Calculated properties

1. Bi2O2S in Cmce, no. 64: DFT-HSE06 computed band gap 1.56 eV
2. KSnSb in P63mc, no. 186: DD-RSH-CAM with spin-orbit coupling computed band gap 0.73 eV; vs measured: band gap = 0.54 eV (powder, diffuse reflectance)
3. Ba3Ga2Se6 in C2/c, no. 15: DFT-HSE06 computed band gap 2.93 eV
4. CdI2 in P42/nmc, no. 137: DFT-HSE06 computed band gap 3.08 eV; vs measured: CdI2 (phase not stated): band gap = 3.5 eV
5. Cs6HgC48 in P6/mmm: DFT-r2SCAN computed band gap 0.00 eV
6. Ba2BiAlO6 in Fm-3m, no. 225: DFT-HSE06 computed band gap 1.46 eV
7. YBiF6 in Amm2, no. 38: DFT-r2SCAN computed band gap 5.42 eV
8. Rb2SbSiF9 in R3m: DFT-HSE06 computed band gap 7.00 eV